DFT results

Q: What does r2SCAN give for HfTiSi (space group Ima2)?
A: The average volume per atom is 17 Å³/atom.

Task: estimate the r2SCAN result for Be<sub>2</sub>Sn<sub>2</sub>P<sub>3</sub>As (space group C2) ((001) plane strained biaxially by +2.4%, remaining dimensions unchanged).
Answer: E<sub>strained</sub> − E<sub>unstrained</sub> 13.04 meV per atom and direction-averaged in-plane stress σ<sub>ip</sub> (positive for tension) 4.040 GPa

Task: estimate the HSE06 result for BaLaSi<sub>2</sub> (space group Cmcm).
Answer: D(E) averaged from about 0.2 eV below to about 0.2 eV above E<sub>F</sub> 0.519 states/eV per atom

Q: What does LDA give for YHBrI (space group P6<sub>3</sub>mc) (under uniaxial strain of -1% in the [0001] direction)?
A: The calculated band gap is 2.9 eV.

Task: estimate the r2SCAN result for MgSnF<sub>6</sub> (space group C2/m).
Answer: lowest ω<sub>opt</sub>(Γ) (< 0 if imaginary) -42.10 cm⁻¹, direction-averaged optical dielectric constant 1.956 and long-wavelength index of refraction (isotropic average) 1.399

Q: What does PET-OMat-S (machine-learned potential) give for Ti2IrN (space group R-3m)?
A: The formation enthalpy is -1.3 eV/atom.

Q: What does LDA+U give for BaSrCdP$_2$ (space group Cmc2$_1$) (on the lattice of BaSrZnP2)?
A: The calculated E<sub>g</sub>^dir is 0.804 eV.

Task: estimate the r2SCAN result for BaMgSbF (space group P4/nmm).
Answer: elastic constant C<sub>33</sub> 50.61 GPa, elastic constant C<sub>44</sub> 29.62 GPa, Hill-averaged Poisson ratio 0.250, longitudinal wave velocity of the polycrystalline aggregate 3.985 km/s, isotropic aggregate V<sub>S</sub> 2.302 km/s and Debye temperature from elastic wave velocities 256.7 K

Task: estimate the PBEsol result for ScAu<sub>2</sub>AgGa<sub>2</sub> (space group P-3m1).
Answer: (ρλ)_ab 10.73 10⁻¹⁶ Ω m², c-axis resistivity scaling figure of merit (ρ<sub>0λ</sub>) 10.24 10⁻¹⁶ Ω m², Hill-averaged Poisson ratio 0.364, longitudinal wave velocity of the polycrystalline aggregate 3.811 km/s, isotropic aggregate V<sub>S</sub> 1.763 km/s and Debye temperature from elastic wave velocities 229.2 K

Task: estimate the r2SCAN+D3(BJ) result for MgLaAg<sub>2</sub>Ga<sub>2</sub> (space group P-3m1).
Answer: D(E) averaged from about 0.2 eV below to about 0.2 eV above E<sub>F</sub> 0.537 states/eV per atom

Q: What does HSE12s give for Ge<sub>5</sub>C (space group P3m1)?
A: The D(E) averaged from about 0.2 eV below to about 0.2 eV above E<sub>F</sub> is 0.070 states/eV per atom.

Q: What does PBEsol give for scheelite ScVO<sub>4</sub> (+1.5% equibiaxial strain in (001))?
A: The average volume per atom is 10 Å³/atom.
Experiment gives unstrained ScVO4 (I41/amd) a volume of 11.72 Å³/atom (diffraction).

Q: What does r2SCAN give for Re<sub>2</sub>CoGa (space group F-43m) (cell parameters taken from Mn<sub>2</sub>CoGa)?
A: The net magnetization is 0.5 μB/atom.

Q: What does HSE12 give for CaScCu<sub>2</sub>Si<sub>2</sub> (space group P-3m1) (cell parameters taken from CaScCu<sub>2</sub>Ga<sub>2</sub>)?
A: The calculated band gap is 0.0 eV.

Q: What does r2SCAN give for Y<sub>4</sub>Ge<sub>2</sub>N (space group I4/mmm)?
A: The D(E) averaged from about 0.2 eV below to about 0.2 eV above E<sub>F</sub> is 0.694 states/eV per atom.

Q: What does AM05 give for SrCa<sub>4</sub>CdTe<sub>6</sub> (space group C2/m) (remark: doubtful)?
A: The electron effective mass m* is 0.27 m_0.

Q: What does PET-OMat-S (machine-learned potential) give for Al<sub>2</sub>CO (space group I-42d)?
A: The bulk modulus B<sub>0</sub> is 149 GPa.

Q: What does LDA give for SiC (space group P-6m2) (under uniaxial strain of -0.5% in the [11-20] direction)?
A: The E<sub>strained</sub> − E<sub>unstrained</sub> is 0.502 meV per atom and the axial stress under uniaxial loading (tensile positive) is -2.424 GPa.

Task: estimate the vdW-DF2 result for CuSbS (space group C2/m) (at 3 GPa).
Answer: D(E) averaged from about 0.2 eV below to about 0.2 eV above E<sub>F</sub> 0.784 states/eV per atom

Q: What does HSE06 give for RuAsTe (space group P2<sub>1</sub>/c)?
A: The distance from tellurium to the closest atom in its first coordination shell is 2.648 Å and the first-shell Te bond distance (max.) is 2.678 Å.

Q: What does HSE06 give for V9Ti2Re (space group Cmmm) (+1% biaxial strain in the (010) plane)?
A: The calculated band gap is 0.0 eV.

Q: What does GW (G0W0@r2SCAN) give for SnSi3O8 (space group Cmmm)?
A: The calculated band gap is 6.3 eV.

Q: What does r2SCAN+D3(BJ) give for AsSBr (space group P-1) (at 2 GPa) (remark: doubtful: it relaxed to a cell whose proportions differ from the given one's by over 8%; without LO-TO splitting)?
A: The highest phonon wavenumber at q = 0 (without LO–TO splitting) is 357 cm⁻¹.

Q: What does PBEsol give for half-Heusler TiPtGe (space group F-43m) (+2% uniaxial strain along [111])?
A: The E<sub>strained</sub> − E<sub>unstrained</sub> is 4.351 meV per atom and the axial stress under uniaxial loading (tensile positive) is 4.257 GPa.

Q: What does r2SCAN give for CdHgZn<sub>2</sub>Se<sub>4</sub> (space group P-42m)?
A: The average volume per atom is 26 Å³/atom.

Q: What does HSEsol give for SrPtAl<sub>2</sub> (space group R3m)?
A: The D(E) averaged from about 0.2 eV below to about 0.2 eV above E<sub>F</sub> is 0.440 states/eV per atom and the mean Fermi velocity ⟨v<sub>F</sub>⟩ is 6.050 10⁵ m/s.

Q: What does r2SCAN+D3(BJ) give for zinc-blende InP (space group F-43m) (-0.75% biaxial strain in the (110) plane)?
A: The calculated band gap is 1.0 eV.
As measured, unstrained InP (cubic (-43m), F-43m) has a band gap of 1.35 eV.

Q: What does HSE06 give for ZrTaNb<sub>2</sub>N<sub>4</sub> (space group Pmm2)?
A: The D(E) averaged from about 0.2 eV below to about 0.2 eV above E<sub>F</sub> is 0.293 states/eV per atom.

Task: estimate the TM result for SrZn<sub>2</sub>P<sub>2</sub> (space group I4/mmm) (remark: doubtful: the gap is so narrow that the bands may be inverted).
Answer: hole effective mass (harmonic mean over directions) 0.304 m_0

Q: What does HSE06 give for Y<sub>2</sub>MnCo<sub>2</sub> (space group Immm)?
A: The D(E) averaged from about 0.2 eV below to about 0.2 eV above E<sub>F</sub> is 0.396 states/eV per atom, the spin polarisation near the Fermi level is 14.01 % and the largest local magnetic moment (spin contribution) is 4.220 μB.

Task: estimate the rMS-RPBEl result for TaVIr<sub>6</sub>Al<sub>4</sub> (space group I4/mmm) (under uniaxial strain of -1.2% in the [001] direction).
Answer: D(E) averaged from about 0.4 eV below to about 0.4 eV above E<sub>F</sub> 0.370 states/eV per atom, E<sub>strained</sub> − E<sub>unstrained</sub> 1.305 meV per atom and axial stress under uniaxial loading (tensile positive) -3.139 GPa

Q: What does r2SCAN give for Li4AgAu3Se4 (space group C2/m) (remark: doubtful: it relaxed to a cell whose proportions differ from the given one's by over 8%)?
A: The lowest ω<sub>opt</sub>(Γ) (< 0 if imaginary) is -25.71 cm⁻¹, the direction-averaged optical dielectric constant is 5.896 and the long-wavelength index of refraction (isotropic average) is 2.428.